Crystal & Space group & Case & Functional & Remark & Result & experiment \\
\hline
monoclinic calcium lead oxide (Ca2Pb3O8) & C2/m, #12 & - & r²SCAN & - & G 38 GPa; Young's modulus E 101 GPa & - \\
monoclinic SbSe2 & C2/m, #12 & - & strained cells' stresses (r2SCAN+rVV10) & - & AMSET input longitudinal modulus 47 GPa & - \\
tetragonal AgGeInS4 & I-4, #82 & - & r2SCAN+rVV10 & - & atomic volume 23.0 Å3/atom & - \\
mullite-type Bi2Fe4O9 & - & - & r2SCAN+U & without scattering by spins & κL along a at 300 K (BTE, r2SCAN+U) 3.14 W m⁻¹ K⁻¹; r2SCAN+U phonon thermal conductivity in the b direction at 300 K from the Boltzmann transport equation 3.80 W m⁻¹ K⁻¹; r²SCAN+U Boltzmann transport lattice thermal conductivity κ_lat along [001] at 300 K 4.21 W m⁻¹ K⁻¹; r2SCAN+U Boltzmann-transport lattice thermal conductivity κl along the highest-κ direction at 300 K 4.21 W m⁻¹ K⁻¹; directionally averaged isotopically pure lattice thermal conductivity κ_lat at 300 K from the Boltzmann transport equation with r²SCAN+U 3.74 W m⁻¹ K⁻¹ & - \\
(21-30) hexagonal Nb3S3Se surface & P6_3/m, #176 & - & r2SCAN+rVV10 & - & γ_surf 1.00 J/m² & - \\
Mg4In3 & Immm & - & r2SCAN, from the optical spectrum & - & conduction-electron plasma energy 8.23 eV & - \\
chalcopyrite InLiSe2 & I-42d, #122 & - & r²SCAN & - & lattice contribution to the thermal conductivity along a at 300 K (Boltzmann transport, r2SCAN functional) 6.31 W m⁻¹ K⁻¹; phonon thermal conductivity along b at 300 K from r²SCAN Boltzmann transport calculations 6.31 W m⁻¹ K⁻¹; c-axis lattice thermal conductivity at 300 K from the Boltzmann transport equation with r2SCAN 8.55 W m⁻¹ K⁻¹; cutoff MFP giving half of the total lattice thermal conductivity at 300 K by the BTE with the r2SCAN meta-GGA 109.4 nm; mean κ_lat at 300 K with no phonon–isotope scattering (r2SCAN phonon BTE) 7.23 W m⁻¹ K⁻¹; relative weight of four-phonon processes in the scattering of heat-conducting phonons at 300 K (r2SCAN Boltzmann transport) 17.2 % & InLiSe2 (Pna21): thermal conductivity = 4.9 W/(m K) (295 K) \\
cubic lanthanum tin oxide (La3SnO) & Pm-3m, #221 & (110) facet & r2SCAN+rVV10 & - & γ_surf 1.13 J/m² & - \\